PET-OMat-S (machine-learned potential) gives Ca2Ga9Sr (space group #166) a mean atomic volume of 22 Å3/atom. HSE gives F4H2Sr (space group #70) a mean atomic volume of 13 Å3/atom. SevenNet-0 (machine-learned potential) predicts that Na2SSe (space group #186) has a mean atomic volume of 24 Å3/atom. GGA-PBEsol predicts that Mg4Se3SnTe2 (space group #8) has a mean atomic volume of 30 Å3/atom. EAM (force field) gives AlCo2NiPt2 (space group #99) (remark: doubtful: it relaxed to a cell whose proportions differ from the given one's by over 8%) a mean atomic volume of 13 Å3/atom. r²SCAN predicts that Nb4RuV (space group #123) has a mean atomic volume of 16 Å3/atom. HSE predicts that ScIn2AlGaN5 (space group Cm) has a mean atomic volume of 13 Å3/atom. GGA-PBEsol gives Ba2SnZn (space group #11) a mean atomic volume of 36 Å3/atom. PET-OMAD-S (machine-learned potential) gives AuCaSb (space group #186) a mean atomic volume of 24 Å3/atom. When AuCaSb (P63/mmc) is measured, the volume is 23.85 Å³/atom (diffraction). r2SCAN+D3(BJ)+SOC predicts that MoS3SeV (space group #8) has a mean atomic volume of 18 Å3/atom. SOGGA predicts that GaLaN2 (space group #152) has a mean atomic volume of 15 Å3/atom. GGA-PBEsol gives AsBaPt2 (space group #122) a mean atomic volume of 27 Å3/atom.